Calculated properties

magnesium antimonate [P-31m] was studied in hybrid DFT (HSE06), where its theoretical least direct gap equals 4.33 eV. In the lab, MgSb2O6 (P42/mnm) shows an optical gap of 4.3 eV (powder, optical).
Within DFT (r2SCAN), CuInW2O8 [C2/c] is found to have an energy of formation of -2.00 eV per atom.
Within DFT (r2SCAN), ScRuGe [P-62m] is found to have a bulk modulus of 160 GPa.
Within DFT (r2SCAN), Sm3Rh2Ge3 [Cmcm] is found to have a volume of 20.9 Å³ per atom.
Ag2CuSbSe4 [I-4] was studied in r2SCAN+rVV10, where its volume equals 25.4 Å³ per atom.
Within r2SCAN, of the electrons alone, at long wavelengths, wolframite-type scandium tantalate is found to have a birefringence of 0.098 and a refractive index of 2.160.
Within DFT (r2SCAN), SrCuSF [P4/nmm] is found to have a volume of 16.8 Å³ per atom. As measured, SrCuSF (P4/nmm) has a volume of 16.94 Å³/atom (diffraction).
InAsSe [Pm] was studied in r2SCAN+rVV10, where its shear modulus equals 11 GPa and its Young's modulus equals 29 GPa.